{"compound": "cesium potassium indium chloride (Cs2KInCl6)", "space_group": "R-3", "method": "PET-OMAD-S+D3(BJ) (machine-learned potential)", "E_form [eV atom⁻¹]": -1.85}
{"compound": "Cd3Zn2SSe4", "space_group": "R3m", "method": "PBEsol", "E_form [eV atom⁻¹]": -0.60}
{"compound": "In7As4Sb3", "space_group": "R3m", "method": "PBEsol", "E_form [eV atom⁻¹]": -0.12}
{"compound": "yttrium gallium carbide (Y3GaC)", "space_group": "Pm-3m", "method": "HSE06", "E_form [eV atom⁻¹]": -0.63}
{"compound": "CsRbHgGeSe4", "space_group": "I222", "method": "PET-OMAD-S (machine-learned potential)", "E_form [eV atom⁻¹]": -0.70}
{"compound": "nickel silicide (NiSi2)", "space_group": "Pnnm", "method": "MACE-MPA-0 (machine-learned potential)", "E_form [eV atom⁻¹]": -0.20, "expt.": "NiSi2 (Fm-3m): formation enthalpy -87.7 kJ/mol"}
{"compound": "Mo-Ir-Ni compound Mo2IrNi", "space_group": "Pmm2", "method": "PBEsol", "E_form [eV atom⁻¹]": -0.18}
{"compound": "InPO4", "space_group": "I4_1/amd", "method": "r2SCAN", "E_form [eV atom⁻¹]": -2.21}
{"compound": "Ba3CdO4", "space_group": "Cmmm", "method": "PBEsol", "E_form [eV atom⁻¹]": -2.14}
{"compound": "Cu2HgSnTe2Se2", "space_group": "Fmm2", "method": "MACE-MPA-0 (machine-learned potential)", "E_form [eV atom⁻¹]": -0.23}
{"compound": "cesium lithium fluoride (CsLi2F3)", "space_group": "I4/mmm", "method": "PBEsol", "E_form [eV atom⁻¹]": -2.81}
{"compound": "Ta-Ag-Cu compound Ta2AgCu5", "space_group": "P4/mmm", "method": "PBEsol", "E_form [eV atom⁻¹]": 0.15}
{"compound": "Sc-Al-In compound Sc2AlIn", "space_group": "Fm-3m", "method": "MS2", "E_form [eV atom⁻¹]": -0.45}
{"compound": "vanadium nickel silicide (VNi2Si3)", "space_group": "P-4m2", "method": "r²SCAN+rVV10", "E_form [eV atom⁻¹]": -0.35}
{"compound": "LuRbO2", "space_group": "R-3m", "method": "MS2", "remark": "doubtful: it includes the strain energy of another functional's geometry", "E_form [eV atom⁻¹]": -2.54}
{"compound": "Mo-Ga compound Mo2Ga", "space_group": "I4/mmm", "method": "LDA", "E_form [eV atom⁻¹]": -0.12}
{"compound": "Pb2AsI", "space_group": "R3m", "method": "MS2", "remark": "doubtful: it includes the strain energy of another functional's geometry", "E_form [eV atom⁻¹]": -0.26}
{"compound": "NaLi2AlF6", "space_group": "R-3", "method": "PBEsol", "E_form [eV atom⁻¹]": -3.18}
{"compound": "Cd2HgZnS4", "space_group": "P3m1", "method": "HSE06", "E_form [eV atom⁻¹]": -0.68}
{"compound": "niobium chromium carbide (NbCr2C2)", "space_group": "R-3m", "method": "HSE06", "E_form [eV atom⁻¹]": 0.27}
{"compound": "platinum silicide (Pt2Si)", "space_group": "Fm-3m", "method": "r2SCAN", "E_form [eV atom⁻¹]": -0.76, "expt.": "Pt2Si (I4/mmm): formation enthalpy -190 kJ/mol (298.15 K, calorimetry)"}
{"compound": "Ca-Au-In compound Ca2AuIn", "space_group": "P4/mmm", "method": "PET-MAD-S 1.6 (machine-learned potential)", "E_form [eV atom⁻¹]": -0.70}
{"compound": "V-Ag compound V5Ag", "space_group": "Cmmm", "method": "PET-MAD-S 1.6 (machine-learned potential)", "E_form [eV atom⁻¹]": 0.16}
{"compound": "Mg2SeTe", "space_group": "R-3m", "method": "PBEsol", "E_form [eV atom⁻¹]": -1.02}
{"compound": "hafnium niobium nitride (Hf3NbN4)", "space_group": "P-6m2", "method": "r²SCAN+SOC", "E_form [eV atom⁻¹]": -1.69}
{"compound": "YZr3N4", "space_group": "Cmmm", "method": "revTPSS", "E_form [eV atom⁻¹]": -1.86}
{"compound": "BaMgCu2V2O8", "space_group": "P-3", "method": "r2SCAN", "E_form [eV atom⁻¹]": -2.40}
{"compound": "barium platinum germanide (BaPtGe3)", "space_group": "I4mm", "method": "PBEsol", "E_form [eV atom⁻¹]": -0.71}
{"compound": "cesium rubidium bromide (Cs3RbBr4)", "space_group": "Cmmm", "method": "MS1", "E_form [eV atom⁻¹]": -1.96}
{"compound": "Sr-In compound SrIn2", "space_group": "I4_1/amd", "method": "PET-MAD-S 1.6 (machine-learned potential)", "E_form [eV atom⁻¹]": -0.55}
{"compound": "hafnium tin oxide (HfSn3O8)", "space_group": "P2/m", "method": "PBEsol", "E_form [eV atom⁻¹]": -2.18}
{"compound": "PtGeSi", "space_group": "F-43m", "method": "LDA", "E_form [eV atom⁻¹]": -0.04}